First-principles data

crystal  symmetry  case  observed  method  remark  calculated energy gap [eV]
Ni₄SiAs₃  P6̄m2, No. 187  -  -  DFT (PBEsol)  -  0.00
Ga₃BSb₄  R3m, No. 160  -  -  hybrid DFT (HSE06)  -  0.00
CsRbY₂O₄  P6̄m2, No. 187  -  -  DFT (r2SCAN)  -  3.62
Mo₃Cr₅  P4/mmm, No. 123  -  -  LAK  -  0.00
Heusler HfPd₂Sn  -  +0.8% biaxial strain in the (001) plane  -  hybrid DFT (HSE06)  -  0.00
Sc2HfMn  P4/mmm  -  -  DFT (r2SCAN)  doubtful: it relaxed to a cell whose proportions differ from the given one's by over 8%  0.00
HfSnO₄  Cmmm, No. 65  -4.5% biaxial strain in the (001) plane, other dimensions held  -  DD-r2SCANH  -  5.85
Ca₂AuN  R3m, No. 160  -  -  DD-PBE0  -  1.05
CdMg₂Cu₂  I4/mmm, No. 139  -  -  hybrid DFT (HSE06)  -  0.00
MgCd₄Se₂Te₃  R3m, No. 160  at 6 GPa  -  GW (G₀W₀@r2SCAN)  -  1.54
Ba₂TeO  P4/mmm, No. 123  -  Ba2TeO (P4/nmm): optical gap 2.93 eV (for light polarised perpendicular to c, at an unstated temperature, by optical absorption, on a thin flake of a single crystal)  evGW0@r2SCAN  -  1.69
WVC₂  R3̄m, No. 166  on the lattice of WTiC2  -  HISS+SOC  -  0.00